| Compound | Space group | System | Method | Largest spin moment on one atom [μB] | experiment |
|---|---|---|---|---|---|
| K2NiF4-type dipotassium manganese tetrafluoride | - | +1.5% strain along [110], no Poisson relaxation | PBEsol+U | 4.632 | unstrained K2MnF4 (tetragonal, I4/mmm): ordered moment = 4.5 μB (for Mn, neutron diffraction) |
| AgCrS2 | C2/m | -1.2% biaxial strain in the (001) plane | AM05 | 2.502 | AgCrS2 (R3m): ordered moment = 2.66 μB (for Cr, at 1.5 K, by neutron diffraction, on a powder) |
| olivine MgNiSiO4 | - | - | r2SCAN meta-GGA | 1.700 | - |
| CdCl2-type cobaltous chloride | R-3m | - | rev-vdW-DF2 | 2.479 | ordered moment = 3.1 μB (rhombohedral, for Co, neutron diffraction) |